First-principles data

With optB88-vdW, we obtain for MoAsI (Pnma) a density of states within about 0.4 eV of the Fermi level of 0.598 states/eV per atom.
With GW (G₀W₀@PBE), we obtain for MgGeN2 (magnesium germanium nitride) (R-3m, rhombohedral) a theoretical smallest direct gap of 3.864 eV. Experiment gives MgGeN2 (Pna21) a band gap of 4.28 eV (film, optical transmittance).